crystal, symmetry, case, theory, remark, result, observed
AlInSc3N5, "Cm, No. 8", "Ga on the Sc site (GaSc) (site 1 of 3), 1 out of 9", r2SCAN, -, computed largest eigenvalue gap in the neighborhood of the Fermi level 1.847 eV; computed energy of the lowest unoccupied state relative to the highest occupied state 1.847 eV, -
Zn2SeTe, "R3m, No. 160", -, mBJ, -, computed largest eigenvalue gap in the neighborhood of the Fermi level 1.888 eV; computed energy of the lowest unoccupied state relative to the highest occupied state 1.888 eV, "ZnSe0.5Te0.5 (alloy, F-43m): band gap 2.3 eV"
ZrHf3O8, "Pmm2, No. 25", "N on the O site (NO) (site 3 of 6), x_N = 3.12%", HSE06, -, computed largest eigenvalue gap in the neighborhood of the Fermi level 3.656 eV; computed energy of the lowest unoccupied state relative to the highest occupied state 1.424 eV; M_tot per cell 1 μB; maximum atom-resolved spin moment 0.574 μB, -
PbI2, P63mc, "neutral I vacancy (site 3 of 4), 36-atom cell", PBE+D3(BJ), "doubtful: the moment doesn't fit the electron count, so bands are partly filled on this k-mesh", computed largest eigenvalue gap in the neighborhood of the Fermi level 1.220 eV; computed energy of the lowest unoccupied state relative to the highest occupied state 0.000 eV, "undoped PbI2 (4-layer polytype, P63mc): band gap 2.56 eV (4.2 K)"
Al2Sc3InN6, "P3m1, No. 156", "Fe on the Sc site (FeSc) (site 2 of 3), 1 out of 9", HSE06, -, computed largest eigenvalue gap in the neighborhood of the Fermi level 2.733 eV; computed energy of the lowest unoccupied state relative to the highest occupied state 2.733 eV; M_tot per cell 5 μB; maximum atom-resolved spin moment 3.988 μB, -
AlGaO3, "R-3, No. 148", -, HSE06, -, computed largest eigenvalue gap in the neighborhood of the Fermi level 5.585 eV; computed energy of the lowest unoccupied state relative to the highest occupied state 5.585 eV, "AlGaO3 (alloy, R-3c): band gap 6.45 eV (film, XPS energy-loss onset)"
Si9Ge3N16, "P1, No. 1", -, PBE, -, computed largest eigenvalue gap in the neighborhood of the Fermi level 3.733 eV; computed energy of the lowest unoccupied state relative to the highest occupied state 3.733 eV, -
K9Te3H2F, "P-3m1, No. 164", -, HSE06@PBE, -, computed largest eigenvalue gap in the neighborhood of the Fermi level 3.907 eV; computed energy of the lowest unoccupied state relative to the highest occupied state 3.907 eV, -
Al2YSc3N6, "C2, No. 5", "Sn on the Al site (SnAl) (6-fold site), 1 out of 6", r2SCAN, -, computed largest eigenvalue gap in the neighborhood of the Fermi level 1.273 eV; computed energy of the lowest unoccupied state relative to the highest occupied state 0.000 eV, -
PbGe3O8, Immm, "neutral O vacancy (site 1 of 3), 24-atom cell", HSE06@PBE, -, computed largest eigenvalue gap in the neighborhood of the Fermi level 1.960 eV; computed energy of the lowest unoccupied state relative to the highest occupied state 1.960 eV, -
Ge3Si7, "Cm, No. 8", "neutral Ge-on-Si antisite defect (GeSi) (site 4 of 7), supercell of 30 atoms", HSE06@PBE, -, computed largest eigenvalue gap in the neighborhood of the Fermi level 1.185 eV; computed energy of the lowest unoccupied state relative to the highest occupied state 1.185 eV, "Si0.7Ge0.3 (alloy, amorphous): optical gap 1.55 eV (film, hydrogenated (a-Si1-xGex:H), glow discharge)"
Ti2PbBaO6, "I4mm, No. 107", "N on the O site (NO) (next to 1 Ti), 1 out of 18", AM05, -, computed largest eigenvalue gap in the neighborhood of the Fermi level 1.581 eV; computed energy of the lowest unoccupied state relative to the highest occupied state 0.022 eV, -
Zr3HfO8, "P-4m2, No. 115", -, r2SCAN, -, computed largest eigenvalue gap in the neighborhood of the Fermi level 4.685 eV; computed energy of the lowest unoccupied state relative to the highest occupied state 4.685 eV, -
orthorhombic magnesium silicon nitride, -, "Sb on the Si site (SbSi), x_Sb = 25%", mBJ, -, computed largest eigenvalue gap in the neighborhood of the Fermi level 2.912 eV; computed energy of the lowest unoccupied state relative to the highest occupied state 0.000 eV, undoped MgSiN2 (Pna21): band gap 5.6 eV (X-ray emission and absorption)
Al5GaN6, "Cm, No. 8", -, PBEsol, -, computed largest eigenvalue gap in the neighborhood of the Fermi level 3.548 eV; computed energy of the lowest unoccupied state relative to the highest occupied state 3.548 eV, -
SnZn2SiN4, "Pc, No. 7", "Al on the Zn site (AlZn) (site 1 of 2), x_Al = 12.5%", PBEsol, -, computed largest eigenvalue gap in the neighborhood of the Fermi level 1.510 eV; computed energy of the lowest unoccupied state relative to the highest occupied state 0.000 eV, -
In2Y3N5, "R-3m, No. 166", "Pb on the In site (PbIn), 1 out of 6", r2SCAN, -, computed largest eigenvalue gap in the neighborhood of the Fermi level 0.836 eV; computed energy of the lowest unoccupied state relative to the highest occupied state 0.203 eV, -
Zn4Mg3O7, "R3m, No. 160", "neutral O vacancy (VO) (site 4 of 7), supercell of 42 atoms", HSE06@PBE, -, computed largest eigenvalue gap in the neighborhood of the Fermi level 1.523 eV; computed energy of the lowest unoccupied state relative to the highest occupied state 1.523 eV, -
GeC (germanium carbide), -, two-dimensional (2D) nanosheet, HSE06+D3(BJ), -, computed largest eigenvalue gap in the neighborhood of the Fermi level 2.787 eV; computed energy of the lowest unoccupied state relative to the highest occupied state 2.787 eV, -
HT-clinoenstatite magnesium metasilicate, -, "Au on the Mg site (AuMg) (site 2 of 2), 1 out of 8", LAK, -, computed largest eigenvalue gap in the neighborhood of the Fermi level 2.393 eV; computed energy of the lowest unoccupied state relative to the highest occupied state 1.067 eV, "undoped MgSiO3 (enstatite, Pbca): band gap 8.8 eV (300 K, normal-incidence specular reflectance)"
NbTaO5, "Pm, No. 6", -, HSE06@PBE, -, computed largest eigenvalue gap in the neighborhood of the Fermi level 3.638 eV; computed energy of the lowest unoccupied state relative to the highest occupied state 3.638 eV, -
rutile-type zirconia, -, -, HSE06@PBE, -, computed largest eigenvalue gap in the neighborhood of the Fermi level 5.507 eV; computed energy of the lowest unoccupied state relative to the highest occupied state 5.507 eV, ZrO2 (phase not stated): band gap 5.8 eV (indirect)
2H-molybdenum disulfide, -, -, SCAN, -, computed largest eigenvalue gap in the neighborhood of the Fermi level 0.874 eV; computed energy of the lowest unoccupied state relative to the highest occupied state 0.874 eV, -
SnTiS2Se2, "P3m1, No. 156", "neutral Cu interstitial (Cu_i), supercell of 24 atoms", HSE06, -, computed largest eigenvalue gap in the neighborhood of the Fermi level 0.637 eV; computed energy of the lowest unoccupied state relative to the highest occupied state 0.000 eV, -